First-principles data

We ran DFT (PBEsol) on delafossite CuInO₂ (space group R3̄m, #166) (+1.5% isotropic strain within the (112̄0) plane) and found that its lowest optical phonon at the zone centre (negative if imaginary) is 124.5 cm⁻¹.
We ran DFT (PBEsol) on MgZn₇S₈ (space group Pm, #6) and found that its mean distance from the S site to its 4 nearest neighbours is 2.338 Å.
We ran r2SCAN meta-GGA on Sr₂ZrTiO₆ (space group I4/m, #87) (uniaxial strain ∥ [001]: +0.5%) and found that its energy relative to the unstrained cell is 0.281 meV/atom and its uniaxial stress, positive in tension is 1.397 GPa.
When MgCuZn (space group Imma, #74) (+1.6% (001) biaxial strain, out-of-plane dimension fixed) is calculated with PET-MAD-S 1.6 (machine-learned potential), the energy relative to the unstrained cell is 4.381 meV/atom and the mean in-plane stress, positive in tension is 2.852 GPa.
We ran EAM (force field) on CoNi₂Al₃ (space group P4/mmm, #123) (+2% isotropic strain within the (001) plane) and found that its energy relative to the unstrained cell is 5.780 meV/atom and its mean in-plane stress, positive in tension is 4.056 GPa.
When AgAu₂N (space group P4/mmm, #123) (-0.5% isotropic strain within the (001) plane) is calculated with DFT (PBEsol), the energy relative to the unstrained cell is 0.933 meV/atom and the mean in-plane stress, positive in tension is -1.461 GPa.
We ran DFT (PBE) on Rb₂CrF₆ (space group Fm3̄m, #225) (remark: doubtful: the average over energy may be far from the value at the Fermi level itself, and can even change the other way) and found that its density of states within about 0.2 eV of the Fermi level is 0.836 states/eV per atom.
When ZrSiN₂O (space group P2₁, #4) is calculated with r2SCAN meta-GGA, the lowest optical phonon at the zone centre (negative if imaginary) is 118.7 cm⁻¹.
We ran MACE-MPA-0 (machine-learned potential) on hcp Ir (space group P6₃/mmc, #194) (+1.5% isotropic strain within the (112̄0) plane) and found that its energy relative to the unstrained cell is 12.71 meV/atom and its mean in-plane stress, positive in tension is 9.215 GPa.
When RbSn2As3O12 (space group R-3) (on the lattice of RbSn2P3O12) is calculated with r2SCAN meta-GGA, the mean electron mass is 0.42 m_e.
When cotunnite-type SnCl₂ (space group Pnma, #62) is calculated with rev-vdW-DF2, the lattice constant a is 7.707 Å, the lattice constant b is 4.385 Å, the lattice constant c is 9.190 Å, the density is 4.055 g/cm³ and the mean distance to the nearest neighbour is 2.738 Å. Measurements on SnCl2 (Pnma) find a = 7.793, b = 4.43, c = 9.207 Å (diffraction, on the paper's own axes) and a density of 3.95 g/cm³ (given as specific gravity).
We ran DFT (PBE) on GaBP₂ (space group R3m, #160) (uniaxial strain ∥ [0001]: +1%) and found that its volume is 16.2 Å³/atom.
When Hf₂TiNbO₈ (space group Cm, #8) is calculated with r2SCAN+rVV10, the net moment is 0.05 μB/atom.
When cubic WO₃ is calculated with CHGNet 0.3.0 (machine-learned potential), the volume is 14.4 Å³/atom. Experimentally, WO3 (P21/c) has a volume of 13.24 Å³/atom (diffraction).
When cubic Si₃N₄ is calculated with PET-OMat-S (machine-learned potential), the Vickers hardness (empirical estimate) is 37.58 GPa, the longitudinal speed of sound in a polycrystal is 12.68 km/s, the transverse speed of sound in a polycrystal is 7.941 km/s and the elastic Debye temperature is 1279 K. Measurements on it find a Vickers hardness of 35 GPa (γ, spinel), a longitudinal speed of sound of 12.55 km/s (cubic spinel (gamma), ceramic, Brillouin scattering) and a transverse speed of sound of 7.84 km/s (cubic spinel (gamma), ceramic, Brillouin scattering). Measurements on Si3N4 (amorphous) find a Debye temperature of 985 K.
We ran PBE0@PBE on antiperovskite Ca₃NSb and found that its theoretical smallest direct gap is 1.976 eV.
When Mn3Co3Pt2 (space group P4mm) (+1.2% uniaxial strain along [110]) is calculated with DFT (PBE) (remark: not the ground state), the mean transverse strain is -0.374 %.
We ran DFT (PBEsol) on CsCNSe (space group Pnma, #62) and found that its energy of formation is -0.34 eV/atom.
When Pb₃Ti₂SnO₉ (space group Pm, #6) is calculated with DFT-LDA (remark: doubtful: it includes the strain energy of another functional's geometry), the energy of formation is -2.30 eV/atom.
When Y₂ScGaN₄ (space group R3m, #160) is calculated with MACE-MPA-0 (machine-learned potential) (remark: without LO-TO splitting), the top optical phonon is 567 cm-1.
We ran PET-OMat-S+D3(BJ) (machine-learned potential) on IrSbTe (space group Pca2₁, #29) (remark: without LO-TO splitting) and found that its top optical phonon is 213 cm-1.
We ran vdW-DF-cx on CrSBr (space group Pmmn, #59) (at p = 6 GPa) and found that its lowest optical phonon at the zone centre (negative if imaginary) is 77.27 cm⁻¹.
We ran DFT (PBEsol) on Sc₄InAl₂GaN₈ (space group P2/m, #10) (uniaxial strain ∥ [010]: +2%) and found that its hole mass (harmonic mean over directions) is 0.283 m_e, its energy relative to the unstrained cell is 4.828 meV/atom and its uniaxial stress, positive in tension is 7.269 GPa.
We ran DFT (PBE) on MnGa₄ (space group Im3̄m, #229) (uniaxial strain ∥ [111]: -1.5%) and found that its net moment is 0.00 μB/atom.
When HfScN₂ (space group P4/nmm, #129) is calculated with DFT (PBE), the volume is 11.6 Å³/atom.
We ran DFT (PBEsol) on hexagonal La₂O₃ (-2.4% (0001) biaxial strain, out-of-plane dimension fixed) and found that its lowest optical phonon at the zone centre (negative if imaginary) is 109.5 cm⁻¹.
When AlCu (space group R-3m) is calculated with DFT (PBE), the density is 5.441 g/cm³, the mean distance to the nearest neighbour is 2.614 Å, the lattice constant a is 2.781 Å, the lattice constant c is 12.38 Å and the mean distance from the Al site to its 12 nearest neighbours is 2.697 Å. Measurements on AlCu (body-centered orthorhombic) find a density of 5.13 g/cm³.
When defect chalcopyrite HgIn₂Se₄ is calculated with DFT (PBE), the theoretical band gap is 0.66 eV. In the lab, it shows a band gap of 1.45 eV.
When GaAl₃As₃Sb (space group Imm2, #44) is calculated with DFT (PBE) (remark: doubtful: the gap is so narrow that the bands may be inverted), the mean electron mass is 0.09 m_e.
We ran DFT (PBEsol) on bcc Fe (space group Im-3m) (started as bcc) and found that its volume is 10.8 Å³/atom. In experiments on it, the volume is 11.77 Å³/atom (300 K, diffraction).
When Mn4N (space group Pm-3m) (-2.4% biaxial strain in the (111) plane) is calculated with DFT (PBE) (remark: doubtful), the theoretical band gap is 0.00 eV.
We ran r2SCAN meta-GGA on Ge₂ZrTiO₆ (space group P4mm, #99) and found that its mean electron mass is 0.43 m_e.